Computed values

1. Al$_{2}$SeS in P$\bar{6}$m2, hexagonal: rev-vdW-DF2 orientationally averaged effective hole mass (harmonic average) 0.492 m₀, shear modulus (VRH average) 20.29 GPa, Young's modulus E in the Hill approximation 50.48 GPa, single-crystal elastic constant C11 102.4 GPa, single-crystal elastic constant C12 26.97 GPa
2. Mg$_{3}$CdZn$_{2}$Se$_{6}$ in P3m1, trigonal, under +3.38% shear between [1$\bar{1}$00] and [0001]: GGA-PBE effective mass of electrons 0.13 m₀
3. K$_{2}$TaNbO$_{6}$ in Fm$\bar{3}$m, cubic: GGA-PBEsol density 5.900 g/cm³, ⟨d$_{NN}$⟩ 2.154 angstrom, length of lattice vector a 7.960 angstrom, mean K-site bond distance (CN = 3) 2.814 angstrom
4. CoPtAl$_{2}$ in P3m1, trigonal: MACE-MPA-0 (machine-learned potential) lowest optical-branch frequency at the BZ center (negative for an imaginary mode) 26.22 cm⁻¹
5. HfSiO$_{4}$ in F$\bar{4}$3m, cubic: LDA V/N 22.6 A^3/atom [measured: HfSiO4 (I41/amd): volume 10.73 Å³/atom (diffraction)]
6. W$_{2}$MoGe$_{3}$Si$_{3}$ in I4mm, tetragonal: GGA-PBEsol N(E) within ~0.2 eV of E$_{F}$ 0.176 states/eV per atom
7. HfTi2Si2 in I4/mmm, -2.4% biaxial strain in the (110) plane: PET-OMat-S (machine-learned potential) E$_{strain}$ 16.54 meV atom⁻¹, mean in-plane normal stress in the tension-positive convention -6.960 GPa
8. MnRuO3 in R3c, -1% biaxial strain in the (0001) plane: GGA-PBE net spin moment 0.60 μB/atom
9. Sr$_{2}$HfTiO$_{6}$ in I4/m, tetragonal: GGA-PBEsol (remark: doubtful) orientationally averaged effective hole mass (harmonic average) 1.910 m₀
10. TaSnTe$_{4}$ in P2/m, monoclinic: PBE+D3(BJ) density 7.665 g/cm³, ⟨d$_{NN}$⟩ 2.819 angstrom, length of lattice vector a 6.281 angstrom, cell parameter along the b axis 3.772 angstrom, c lattice constant 7.421 angstrom, angle between the a and c axes of the conventional cell 93.42 deg
11. TiNbSi2 in Immm, +0.5% biaxial strain in the (001) plane: GGA-PBEsol calculated E$_{gap}$ 0.00 eV
12. TlPbBr$_{3}$ in Pm$\bar{3}$m, cubic: GGA-PBEsol formation energy from the elements -0.85 eV/atom
13. PtSe2, sheet, +1% uniaxial strain in its plane, at right angles to a shortest lattice vector: LAK calculated smallest valence-to-conduction band gap at the same k-point 1.821 eV
14. SiSn in C2/c, monoclinic: MACE-MPA-0 (machine-learned potential) lowest optical-branch frequency at the BZ center (negative for an imaginary mode) 61.21 cm⁻¹
15. Al2CoCu in P4/mmm, +0.8% uniaxial strain along [110]: LDA N(E) within ~0.2 eV of E$_{F}$ 0.497 states/eV per atom, avg. Fermi velocity v$_{F}$ 4.396 10⁵ m/s, E$_{strain}$ 0.546 meV atom⁻¹, σ$_{uniaxial}$ (tensile > 0) 1.685 GPa
16. SrZrB$_{4}$C$_{4}$ in P4/m, tetragonal: PET-OMAD-S (machine-learned potential) compression modulus 176 GPa
17. W$_{3}$Mo$_{3}$B$_{2}$P$_{2}$ in Amm2, orthorhombic, -2% isotropic strain within the (001) plane: GGA-PBE V/N 12.7 A^3/atom
18. Ta$_{4}$NbC$_{5}$ in I4/mmm, tetragonal: optB88-vdW formation energy from the elements -0.69 eV/atom
19. monoclinic WP$_{2}$: GGA-PBEsol formation energy from the elements -0.49 eV/atom
20. Sn2TiS3Se3 in P3m1: MACE-MPA-0+D3(BJ) (machine-learned potential) (remark: without LO-TO splitting) top zone-centre optical mode 337 cm⁻¹
21. Mg$_{2}$Ag$_{3}$In$_{3}$ in P$\bar{6}$m2, hexagonal: PET-OMat-S (machine-learned potential) lowest optical-branch frequency at the BZ center (negative for an imaginary mode) 48.33 cm⁻¹
22. Nb$_{2}$Al$_{3}$C$_{4}$ in P6$_{3}$/mmc, hexagonal: GGA-PBEsol N(E) within ~0.4 eV of E$_{F}$ 0.149 states/eV per atom
23. rhombohedral LaAlO$_{3}$, +1% uniaxial deformation along [0001]: HSE06+D3(BJ) calculated smallest valence-to-conduction band gap at the same k-point 5.598 eV [measured: unstrained LaAlO3 (R-3c): band gap 5.6 eV (single crystal, optical measurement)]
24. SrZnRuO$_{4}$ in I4mm, tetragonal: MACE-MPA-0 (machine-learned potential) lowest optical-branch frequency at the BZ center (negative for an imaginary mode) -201.4 cm⁻¹
25. RhHgPb$_{4}$ in I422, tetragonal: GGA-PBEsol V/N 24.5 A^3/atom
26. Ge$_{3}$Si$_{3}$N$_{8}$ in R3, rhombohedral: GGA-PBEsol length of lattice vector a 9.409 angstrom, c lattice constant 5.778 angstrom, density 4.658 g/cm³, ⟨d$_{NN}$⟩ 1.771 angstrom
27. GePtS$_{2}$Se$_{2}$ in P3m1, trigonal, +3% (0001) biaxial strain, out-of-plane dimension fixed: PBE+D3(BJ) ⟨d$_{NN}$⟩ 2.502 angstrom, minimum first-shell distance around Ge 2.514 angstrom, largest Ge–ligand distance in the first coordination shell 2.600 angstrom
28. Fe$_{3}$CoB$_{4}$ in Pm, monoclinic: GGA-PBE N(E) within ~0.2 eV of E$_{F}$ 0.695 states/eV per atom, spin polarisation of the electronic states near the Fermi level -71.69 %, maximum local spin moment 1.295 Bohr magnetons
29. Mg$_{2}$AsI in R3m, rhombohedral: LDA (remark: doubtful; without LO-TO splitting) top zone-centre optical mode 352 cm⁻¹
30. ZrTaNb$_{2}$N$_{4}$ in P$\bar{6}$m2, hexagonal, +3% uniaxial deformation along [0001]: AM05 N(E) within ~0.2 eV of E$_{F}$ 0.230 states/eV per atom
31. Au$_{2}$O$_{3}$F in R$\bar{3}$m, rhombohedral: SevenNet-0 (machine-learned potential) formation energy from the elements -0.16 eV/atom
32. MoVS$_{4}$ in P$\bar{6}$m2, hexagonal, +3% isotropic strain within the (0001) plane: PBE+D3(BJ) perpendicular strain ε$_{⊥}$ along the (0001) normal -0.993 %